PET-OMat-S (machine-learned potential) predicts that ordered Mg0.5Zn0.5O [P3m1] (+3% isotropic strain within the (0001) plane) has a volume of 12.6 Å³/atom. DFT-r2SCAN predicts that BaPbZrNbO6 [F-43m] (remark: doubtful: it includes the strain energy of another functional's geometry) has an E_form of -2.87 eV/atom. DFT-PBEsol gives Ru3Co [P-6m2] a volume of 12.7 Å³/atom. DFT-PBEsol predicts that BiSi3 [Im-3m] (-1% isotropic strain within the (001) plane) has a volume of 20.1 Å³/atom. PET-MAD-S 1.6 (machine-learned potential) predicts that InSb3Se2Te4 [Cm] (remark: without LO-TO splitting) has a top zone-centre optical mode of 188 cm^-1. rev-vdW-DF2 gives Ge3Ti5C5Sn3 [P3m1] a density ρ of 5.220 g cm⁻³, an average nearest-neighbor distance of 2.190 Å, a unit cell dimension a of 3.359 Å, a c lattice constant of 28.44 Å and an average distance from the Ti site to the atoms in its nearest-neighbour shell of 2.191 Å. DFT-r2SCAN predicts that Na3Ni3CrO8 [R-3m] has a magnetization M of 0.33 μB per atom. DFT-PBE gives an atomically thin sheet of ZrSnS2Se2 a DOS near EF (about ±0.2 eV) of 0.156 states/eV per atom. PBE+U gives SrMnSnO4 [P2_12_12_1] a highest spin moment of any atom of 4.580 μB. PBEsol+D3 gives ordered HgS0.5Se0.5 [P-4m2] a volume of 25.8 Å³/atom. DFT-PBE predicts that HfZrSnGeO8 [I-4] has a hole conductivity effective mass (directional harmonic mean) of 2.845 m₀. DFT-PBE predicts that Y2GeSiO7 [Cm] has a conduction-band effective mass of 0.49 m₀. SevenNet-0+D3(BJ) (machine-learned potential) gives trigonal Te (remark: doubtful: this method may have relaxed the cell to another structure than the given one) a volume of 31.0 Å³/atom. Experiment gives it a volume of 33.94 Å³/atom (diffraction). DFT-PBE gives In3PAsSb [P3m1] a lowest q = 0 optical phonon frequency ν_opt (minus sign if imaginary) of 31.91 cm^-1. DFT-PBEsol predicts that Sn2GeSiO8 [Cmmm] (+1.2% axial strain in the [001] direction) has a static k value of 13.7. DFT-PBE gives chalcopyrite ZnGeP2 [I-42d] (remark: doubtful) a conduction-band effective mass of 0.22 m₀. GFN1-xTB (tight binding) predicts that cubic TiO2 [Fm-3m] has a total energy with respect to the P6422 structure of 248.2 meV per atom. DFT-PBEsol gives MoPb2 [I4/mmm] a lowest q = 0 optical phonon frequency ν_opt (minus sign if imaginary) of 98.50 cm^-1. PET-OMAD-S (machine-learned potential) predicts that ScGa2AlO6 [R3] (-1.2% axial strain in the [0001] direction) has a volume of 9.8 Å³/atom. DFT-PBEsol predicts that CuRhAl2 [P4/mmm] (12 GPa) has a volume of 12.3 Å³/atom. SevenNet-0 (machine-learned potential) gives ZnAl2O4 [Fd-3m] (in the unit cell of ZnGa2O4) a Hill shear modulus of 75.74 GPa, a Hill Young's modulus EH of 190.2 GPa, an elastic stiffness c11 of 188.6 GPa, an elastic stiffness c12 of 100.0 GPa, an elastic stiffness c44 of 108.5 GPa and a νH of 0.255. As measured, unstrained ZnAl2O4 (gahnite, Fd-3m) has a shear modulus of 95.1 GPa (Voigt-Reuss-Hill average, Brillouin scattering). As measured, unstrained ZnAl2O4 (spinel, Fd-3m) has a Young's modulus of 242 GPa (ceramic, fully dense), a C11 of 295 GPa (single crystal, 298 K, Brillouin scattering), a C12 of 163 GPa (single crystal, 298 K, Brillouin scattering) and a C44 of 139 GPa (single crystal, 298 K, Brillouin scattering). SCAN gives ReTe2 [P-3m1] (remark: doubtful: it includes the strain energy of another functional's geometry) a total energy per atom referenced to the 2H (trigonal prismatic) polymorph of 106.2 meV per atom. PET-OMat-S (machine-learned potential) gives Magnéli phase V5O9 [P-1] (+1.6% isotropic strain within the (001) plane) a ΔE vs. the undeformed cell of 5.460 meV per atom and a mean in-plane stress (negative in compression) of 5.104 GPa. DFT-PBE predicts that Zn2HfSnN4 [Pc] (at 8 GPa) has a volume of 13.1 Å³/atom. DFT-PBEsol gives Ti3SiO8 [Cmmm] a volume of 9.7 Å³/atom. SevenNet-l3i5 (machine-learned potential) gives Hg2PI [R3m] (remark: doubtful: it relaxed to a cell whose proportions differ from the given one's by over 8%) a lowest q = 0 optical phonon frequency ν_opt (minus sign if imaginary) of 28.23 cm^-1. DFT-PBE gives Mo2CoS4 [C2/m] a DOS near EF (about ±0.2 eV) of 0.516 states/eV per atom. r2SCAN+D3(BJ) predicts that ordered MoS0.25Se1.75 [P3m1] (-1% isotropic strain within the (0001) plane) has a hole conductivity effective mass (directional harmonic mean) of 1.223 m₀, a ΔE vs. the undeformed cell of 3.179 meV per atom and a mean in-plane stress (negative in compression) of -2.425 GPa. DFT-PBEsol predicts that LuInGa2O6 [P-3m1] has a conduction-band effective mass of 0.28 m₀. DFT-PBEsol gives HgAlO2 [R-3m] (4 GPa) a volume of 11.2 Å³/atom. DFT (LDA) gives GeVCSn [P-4m2] (in the unit cell of GeSiCSn) a DOS near EF (about ±0.2 eV) of 0.616 states/eV per atom and a highest spin moment of any atom of 0.000 μB. CHGNet 0.3.0 (machine-learned potential) gives PbRu2TiO6 [R3] a Hill shear modulus of 23.02 GPa, a Hill Young's modulus EH of 65.52 GPa, an elastic stiffness c11 of 209.8 GPa, an elastic stiffness c12 of 156.7 GPa, an elastic stiffness c13 of 121.5 GPa and an elastic stiffness c33 of 135.4 GPa.